Simulation summary

Formula	Space group	System	Method	Result	expt.
ZrRuRhAl	#129	-	Meep, on r2SCAN	polarization extinction ratio (PER) of the wire grid at 365 nm 54.9 dB; pass-axis transmittance of the wire grid at 365 nm 56 %	-
BiGeTe3	#148	temperature: 900, bands: hse06, doping: 20	Boltzmann transport at a constant relaxation time (r2SCAN's bands fitted to HSE06's, with spin-orbit coupling)	Seebeck coefficient at 900 K and an electron concentration of 10²⁰ cm⁻³ in the constant relaxation time approximation -127 μV K⁻¹; electron conductivity effective mass m*c (n = 10²⁰ cm⁻³, T = 900 K) 0.34 m0; n-type Fermi surface complexity factor Nv*K* at 10²⁰ cm⁻³ and 900 K 1.0; doping-optimized n-type power factor at 900 K for a 10 fs scattering time 14.6 μW/(cm K²); peak thermoelectric power factor (PF) for electrons along the most favorable axis at 900 K with a constant relaxation time of 10 fs 19.8 μW/(cm K²); n-type power factor anisotropy at 900 K (best-axis peak over worst-axis value at the same doping) 4.6	-
Ti3TeO8	#13	-	HSE06	theoretical Eg^dir 3.47 eV; bandgap calculated with spin–orbit coupling (SOC) 3.29 eV; ρ 4.95 g/cm3; E_compound − E_competing phases 75 meV/atom	-
layered LiCoO2	R-3m	temperature: 300	Boltzmann equation in PET-MAD, on a structure that the potential relaxed and DFT didn't	average phonon thermal conductivity at 300 K from Boltzmann transport with an ML potential 23.29 W/m-K; maximum directional lattice thermal conductivity κ_lat at T = 300 K (BTE with MLIP force constants) 31.54 W/m-K; Boltzmann-transport lattice thermal conductivity κl along the poorest-conducting direction at 300 K from a machine-learned force field 6.81 W/m-K; ratio of κL along the most conductive direction to that along the least conductive at 300 K (Boltzmann transport, ML interatomic potential) 4.63; mean phonon thermal conductivity κph at 300 K for isotopically pure material (Boltzmann transport, machine-learned force field) 23.61 W/m-K; mean ratio of phonon linewidth to phonon frequency at 300 K from the Boltzmann equation with MLIP force constants 1.80 %	thermal conductivity = 4 W/(m K) (polycrystal, 280 K, steady-state)
CoGa	#166	-	r2SCAN	ρ 8.81 g/cm3; E_compound − E_competing phases 33 meV/atom; atomisation energy per atom 3.94 eV per atom; density of states at the Fermi level 0.42 per eV per atom	-
Sn3WO6	#11	-	r2SCAN with the gap of HSE06, with independent particles	thin-film extinction coefficient (k) at λ = 193 nm 1.12; thin-film refractive index (n) at λ = 193 nm 2.32	-
Li3Be2ZnAs3	#156	-	r2SCAN	formation energy -0.54 eV per atom	-
Pb2Bi2O7	#9	temperature: 300	Boltzmann equation in the hybrid HSE06	mean relative phonon linewidth at 300 K (HSE06) 8.3 %	-
NbNiOs	Pnma	(012) surface, no spin	r2SCAN	E_surf 2.74 J/m2	-
In2Ta3Se6	#187	-	r2SCAN+rVV10, harmonic	minimum r2SCAN phonon frequency at cell-doubling zone-boundary points (negative if imaginary) -17 cm-1; highest optical phonon frequency at the Gamma point calculated with r2SCAN without LO/TO splitting 264 cm-1; r2SCAN wavenumber of the lowest Γ-point optical phonon (negative when imaginary) 4 cm-1; upper limit of the r2SCAN phonon spectrum 264 cm-1; most negative phonon frequency with r2SCAN+rVV10 (imaginary shown as negative, 0 if no mode is imaginary) -17 cm-1	-
WAs2Te2	#156	-	TASK	theoretical Eg,dir^TASK − Eg,fund^TASK 0.00 eV	-
HfTa11C6	P31m	-	r2SCAN	mean atomic volume 14.0 Å3/atom	-
Ta5VC3	#157	-	r2SCAN, intrinsic part, bands filled at 300 K	intrinsic spin Hall conductivity calculated with r²SCAN -1040 ħ/e S/cm; SHC for spin along the spin-current direction (r2SCAN) 192 ħ/e S/cm	-
CuAlTe2	#122	-	a thermal average over PBEsol's bands (fitted to HSE06's, with spin-orbit coupling)	HSE06 hole conductivity mass m*_cond 0.509 m0	-
Sr2PrY2As4Br	#166	-	r2SCAN+rVV10	mean atomic volume 28.0 Å3/atom	-
BiTe4I	#156	temperature: 600, bands: hse06, carriers: holes, doping: 19	strained cells' stresses (r2SCAN)	AMSET input longitudinal modulus 28 GPa	-
GeSi2	#138	-	r2SCAN	ρ 3.31 g/cm3; E_compound − E_competing phases 66 meV/atom; atomisation energy per atom 4.34 eV per atom	-
Ca5Co2Sc2O12	#5	-	r2SCAN+U	formation energy -2.77 eV per atom	-
MgAu2O4	P21/c	-	r2SCAN	magnetic moment 0.00 μB/atom	-
Cu11Zn3GeS15	#157	-	r2SCAN	plasma frequency anisotropy ωp,mid/ωp,max along the principal axes 1; solar absorptance of a flat surface 72 %; luminous transmittance in daylight (200 nm film) 6 %; plasmonic figure of merit −ε′/ε″ at 555 nm 0.00; reflectivity R(λ = 555 nm) 22 %; ΔR between polarizations at 555 nm 11 points	-
ScNb5C6	#12	-	PBEsol	magnetic moment 0.00 μB/atom	-
Hf2AlSi2	Immm	(110) surface	r2SCAN	E_surf 1.49 J/m2	-
SrPt2AuB	#99	-	r2SCAN	ρ 13.31 g/cm3; E_compound − E_competing phases 70 meV/atom; atomisation energy per atom 5.19 eV per atom; density of states at the Fermi level 0.12 per eV per atom	-
Si3As4O12(20-3) slab	#5	-	r2SCAN+rVV10	E_surf 0.79 J/m2	-
kagome FeSn(10-10) slab	#191	-	r2SCAN	vacuum work function 4.32 eV	FeSn (hexagonal kagome (alternating Fe3Sn and Sn2 layers), P6/mmm): work function = 4.1 eV (film, (0001) face, secondary electron cut-off photoemission)
InAs7Se12	Pmc21	-	r2SCAN+rVV10	magnetic moment 0.00 μB/atom	-
Cu5Te4	P-3m1	-	r2SCAN, from the Fermi surface	directionally averaged Drude plasma energy 2.81 eV	-
Zn2AsBr	#122	-	r2SCAN+rVV10	formation energy -0.49 eV per atom	-
Mg2HfN2	#164	-	r2SCAN+rVV10	ρ 6.35 g/cm3; E_compound − E_competing phases 115 meV/atom; atomisation energy per atom 5.26 eV per atom; density of states at the Fermi level 0.18 per eV per atom	-
Zn2BeTe3(310) slab	#36	-	r2SCAN	E_surf 0.31 J/m2	-
MgIn3SnP5	#20	-	DD-r2SCANH with spin-orbit coupling	difference between the lowest direct and fundamental band gaps (E_dir − Eg) in DD-r2SCANH 0.00 eV	-
Al2SiO5	#15	-	r2SCAN	electronic part of the relative permittivity at the r²SCAN level 2.95	-